Calculations on Hf3Ti3C4 (P3m1) (at 4 GPa) with DFT-r2SCAN yield a density of states within about 0.2 eV of the Fermi level of 0.368 states/eV per atom.
With PET-MAD-S 1.6 (machine-learned potential), we obtain for 6H-ZnSe (+1.5% uniaxial strain along [1-100]) a volume of 22.9 Å³/atom. Experimentally, unstrained ZnSe (F-43m) has a volume of 22.76 Å³/atom (diffraction).
Calculations on TiSnSi2O8 (P-4m2) with SevenNet-0 (machine-learned potential) (remark: without LO-TO splitting) yield a highest zone-center phonon frequency of 1128 cm-1.
Calculations on BaCaZr2O6 (P4/mmm) with SevenNet-l3i5 (machine-learned potential) yield a shear modulus (Hill average) of 71.18 GPa, a Young's modulus (Hill average) of 184.7 GPa, an elastic constant C11 of 302.6 GPa, an elastic constant C12 of 80.20 GPa, an elastic constant C13 of 73.99 GPa and an elastic constant C33 of 306.1 GPa.